DFT results

We ran WC on TlBiS2 [R-3m] ((0001) plane strained biaxially by +1.5%) and found that its average volume per atom is 26.4 Å³/atom. Experiment gives unstrained TlBiS2 (R-3m) a volume of 26.59 Å³/atom (295 K, diffraction).
When Mo3Si5C8 [P3m1] ((10-10) plane strained biaxially by +1%) is calculated with r2SCAN, the lattice constant c is 21.95 Å, the calculated density is 4.752 g/cm³, the average nearest-neighbor distance is 1.919 Å, the smallest first-neighbour distance of carbon is 1.870 Å, the longest C bond length in the first coordination shell is 2.148 Å and the out-of-plane strain normal to (10-10) is -0.803 %.